Q: What does HSE03 give for HgZn2SeTe2 [P3m1]?
A: The theoretical smallest direct gap is 0.326 eV.

Q: What does r2SCAN meta-GGA give for Ge2N2O [Cmc21, No. 36] (+2% uniaxial strain along [010]) (remark: without LO-TO splitting)?
A: The highest zone-center phonon is 913 cm-1.

Task: estimate the HSE06 hybrid DFT result for LuScAu2O6 [P2/m].
Answer: theoretical smallest direct gap 2.122 eV

Task: estimate the vdW-DF2 result for InGaAl2Sb4 [I-4, No. 82].
Answer: volume 34 Å³/atom

Q: What does PBEsol+DMFT give for LaNiON [Pmmm, No. 47]?
A: The theoretical band gap is 0.0 eV.

Q: What does EAM (force field) give for Ti3Cu2 [I4/mmm, No. 139] (at 8 GPa)?
A: The lowest optical phonon at the zone centre (negative if imaginary) is 155.8 cm⁻¹.

As measured, AuIn2 (Fm-3m) has a volume of 22.91 Å³/atom (diffraction).
Task: estimate the HSE06 hybrid DFT result for blue gold (AuIn2).
Answer: volume 24 Å³/atom

Q: What does PET-MAD-S 1.6 (machine-learned potential) give for K5CuO2Te [P4/mmm, No. 123]?
A: The shear modulus (Hill average) is 10.95 GPa, the Young's modulus (Hill average) is 28.72 GPa, the elastic constant C11 is 47.72 GPa, the elastic constant C12 is 9.44 GPa, the elastic constant C13 is 15.92 GPa and the elastic constant C33 is 51.73 GPa.

Q: What does r2SCAN meta-GGA give for Sc2Se2Te [Immm, No. 71]?
A: The theoretical smallest direct gap is 1.544 eV.

Task: estimate the AM05 result for MoSi [Cmcm, No. 63].
Answer: density of states within about 0.2 eV of the Fermi level 0.483 states/eV per atom and mean Fermi velocity 3.459 10⁵ m/s

Q: What does DFT (PBEsol) give for MgCd2Zn3S6 [P3m1, No. 156]?
A: The elastic Debye temperature is 287.1 K.

Q: What does PET-OMAD-S+D3(BJ) (machine-learned potential) give for BiSb3S4Br4 [P1, No. 1]?
A: The bulk modulus is 35 GPa.

Task: estimate the DFT (PBEsol) result for Hf2ZrWN4 [Pmm2, No. 25] (remark: without LO-TO splitting).
Answer: highest zone-center phonon 667 cm-1

Q: What does PBEsol on HSE06 bands + SOC give for SnSi2 [I41/amd, No. 141] (-0.8% biaxial strain in the (110) plane) (remark: doubtful)?
A: The electron mobility at 300 K (mean over directions) is 1399 cm²/(V s) and the electron mobility at 300 K (in the strained plane, on average) is 1235 cm²/(V s).

Q: What does DFT (PBEsol) give for VInPF6 [P3, No. 143]?
A: The magnetic moment is 0.3 μB/atom.

In the lab, ZnSe (F-43m) shows a volume of 22.55 Å³/atom (diffraction).
Q: What does PET-OMAD-S (machine-learned potential) give for NaCl-type zinc monoselenide?
A: The volume is 18 Å³/atom.

Q: What does optB88-vdW give for LaNiZn [P4/nmm] (on the lattice of LaNiAl) (remark: doubtful: a control may not isolate what it is meant to, or may not be quite as described)?
A: The density of states within about 0.2 eV of the Fermi level is 0.907 states/eV per atom.

Q: What does HSE06 hybrid DFT give for Lu2In2GaN5 [R-3m, No. 166]?
A: The theoretical smallest direct gap is 2.388 eV.

Task: estimate the r2SCAN meta-GGA result for Fr2KBiH2F4 [I4/mmm].
Answer: lowest optical phonon at the zone centre (negative if imaginary) -30.44 cm⁻¹, mean electronic relative permittivity 2.885, long-wavelength refractive index (mean over directions) 1.698 and birefringence (extraordinary less ordinary index) 0.187

Q: What does HSE06 hybrid DFT give for CsRbLi4BiSb [Pmm2] (at 4 GPa) (remark: without LO-TO splitting)?
A: The highest zone-center phonon is 440 cm-1.

Q: What does PET-OMAD-S (machine-learned potential) give for Ga5N2Sb3 [Imm2, No. 44]?
A: The formation energy is -0.1 eV/atom.

Q: What does WC give for Li2BeSnSe4 [I-4, No. 82] (remark: doubtful: it includes the strain energy of another functional's geometry)?
A: The formation energy is -0.8 eV/atom.

Task: estimate the HSE06 hybrid DFT result for MgPtCuIn [F-43m, No. 216].
Answer: volume 16 Å³/atom

Task: estimate the CAM-B3LYP+SOC result for AgCuCdSiTe4 [I-4, No. 82] (-1% biaxial strain in the (110) plane).
Answer: theoretical smallest direct gap 3.262 eV, energy relative to the unstrained cell 1.660 meV/atom and mean in-plane stress, positive in tension -0.884 GPa